First-principles data

Task: estimate the r2SCAN+rVV10 result for AgNdSe2 [P-421m] (remark: 4f moments left out).
Answer: net magnetization 0.00 μB/atom

Measurements on RuSi (phase not stated) find a formation enthalpy of -84.5 kJ/mol (298 K).
Task: estimate the HSEsol result for CsCl-type RuSi [Pm-3m].
Answer: formation energy from the elements -0.89 eV per atom

Q: What does DFT-r2SCAN give for monoclinic Mn$_{2}$OF$_{2}$ [Cc]?
A: The net magnetization is 0.00 μB/atom.

Measurements on Ni5Sc (P6/mmm) find a volume of 12.34 Å³/atom (diffraction).
Task: estimate the DFT-r2SCAN result for cubic Ni$_{5}$Sc [F$\bar{4}$3m].
Answer: average volume per atom 12.2 A^3/atom

Q: What does DFT-r2SCAN give for tetragonal RuThSi [I4$_{1}$md]?
A: The average volume per atom is 20.9 A^3/atom.

Task: estimate the DFT-r2SCAN result for trigonal Ta$_{4}$Sc$_{5}$N$_{6}$ [P$\bar{3}$m1].
Answer: calculated E$_{gap}$ 0.00 eV

Task: estimate the rev-vdW-DF2 result for BeZrTe [R-3m].
Answer: formation energy from the elements -0.44 eV per atom

Q: What does r2SCAN+U give for FeIrO4 [P21/c]?
A: The formation energy from the elements is -1.24 eV per atom.

Task: estimate the DFT-PBE result for tetragonal PZT 50/50 [P4mm].
Answer: calculated density 7.48 g/cm^3, energy relative to competing phases 32 meV/atom and E$_{coh}$ per atom 5.98 eV per atom

Q: What does a Pourbaix diagram (r2SCAN+rVV10, with tabulated energies of ions and oxides) give for Tl2PbTe2 [R-3m] (pH: 7)?
A: The Gibbs free energy relative to the stable Pourbaix phases at 1.23 V and pH 7 is 2.47 eV per atom, the dissolved plus gaseous atom fraction on an O- and H-free basis (pH = 7, E = 1.23 V) is 13 % and the volume ratio of oxygen-containing solid products to the parent phase at pH 7 and 1.23 V is 0.9.

Task: estimate the DFT-r2SCAN result for orthorhombic Pb$_{2}$LiO$_{2}$Br [Pmmn].
Answer: net magnetization 0.00 μB/atom

Task: estimate the DFT-PBEsol result for rhombohedral Zr$_{2}$Cs$_{3}$Cl$_{9}$ [R$\bar{3}$c] (compare: mixture).
Answer: V$_{0}$ (PBEsol) 29.93 A^3/atom and PBEsol formation energy -1.998 eV per atom

Q: What does r2SCAN+U give for trigonal Mn$_{2}$TeO$_{6}$ [P$\bar{3}$1m]?
A: The average volume per atom is 10.4 A^3/atom.

Task: estimate the optB86b-vdW result for orthorhombic thallium(I) fluoride [Pnma].
Answer: calculated E$_{gap}$ 2.47 eV

Task: estimate the DFT-r2SCAN result for trigonal W₂UC₂ [P-3m1, trigonal].
Answer: calculated density 15.95 g/cm^3, energy relative to competing phases 107 meV/atom, E$_{coh}$ per atom 7.52 eV per atom and N(E$_{F}$) 0.53 per eV per atom

Task: estimate the r2SCAN+rVV10 result for trigonal ZnMg$_{4}$CaP$_{4}$ [P3m1].
Answer: ε$_{s}$ 16.6

Task: estimate the DFT-PBE result for hexagonal Laves phase Os$_{2}$Ce.
Answer: shear modulus 27.3 GPa and Young's modulus (Y) 79 GPa

Task: estimate the DFT-PBE result for trigonal ThCs$_{2}$Cl$_{6}$ [P$\bar{3}$m1].
Answer: calculated E$_{gap}$ 4.72 eV

Q: What does HSEsol give for rhombohedral Mg$_{5}$BaSb$_{4}$ [R3m]?
A: The average volume per atom is 30.4 A^3/atom.

Task: estimate the DFT-PBE result for Ta2GeC [P63/mmc].
Answer: net magnetization 0.00 μB/atom

Task: estimate the DFT-r2SCAN result for hexagonal PtLaP [P6$_{3}$/mmc].
Answer: formation energy from the elements -1.55 eV per atom

Task: estimate the r2SCAN+rVV10 result for tetragonal SnCaCs$_{2}$Po$_{4}$ [I$\bar{4}$2m].
Answer: shear modulus 8.1 GPa and Young's modulus (Y) 20.8 GPa

Task: estimate the DFT-HSE06 result for Cs2BaGe4 [I4/mcm].
Answer: calculated direct gap E$_{g}$^dir 0.23 eV

In the lab, CoP3 (Im-3) shows a formation enthalpy of -48.9 kcal/mol, or -0.53 eV/atom (298 K).
Q: What does DFT-PBE give for skutterudite cobalt triphosphide?
A: The formation energy from the elements is -0.54 eV per atom.

In the lab, Bi2Se3 (R-3m) shows a band gap of 0.3 eV (298 K) and a density of 7.7 g/cm³ (293 K).
Q: What does HSE06+D3 give for trigonal bismuth(III) selenide [P$\bar{3}$m1]?
A: The calculated direct gap E$_{g}$^dir is 0.77 eV and the calculated density is 7.79 g/cm^3.

Task: estimate the DFT-HSE06 result for monoclinic MoKF$_{4}$ [C2/c].
Answer: average volume per atom 16.7 A^3/atom

Task: estimate the DFT-r2SCAN result for rhombohedral zirconium carbosulfide [R3m].
Answer: net magnetization 0.00 μB/atom

Q: What does DFT-r2SCAN give for tetragonal TlPd$_{6}$Ni [P4/mmm]?
A: The net magnetization is 0.00 μB/atom.

Task: estimate the DFT-r2SCAN result for cubic SnAu$_{2}$La [Fm$\bar{3}$m].
Answer: average volume per atom 23.6 A^3/atom

Q: What does DFT-PBE give for SrHgHf2O6 [R32]?
A: The calculated density is 8.97 g/cm^3, the energy relative to competing phases is 59 meV/atom and the E$_{coh}$ per atom is 6.04 eV per atom.

Q: What does DFT-r2SCAN give for tetragonal Nb$_{3}$Zr [P4/mmm]?
A: The calculated density is 7.95 g/cm^3, the energy relative to competing phases is 36 meV/atom, the E$_{coh}$ per atom is 6.21 eV per atom and the N(E$_{F}$) is 1.56 per eV per atom.

Task: estimate the r2SCAN+rVV10 result for monoclinic CdMg$_{2}$As$_{2}$ [Cm].
Answer: formation energy from the elements -0.53 eV per atom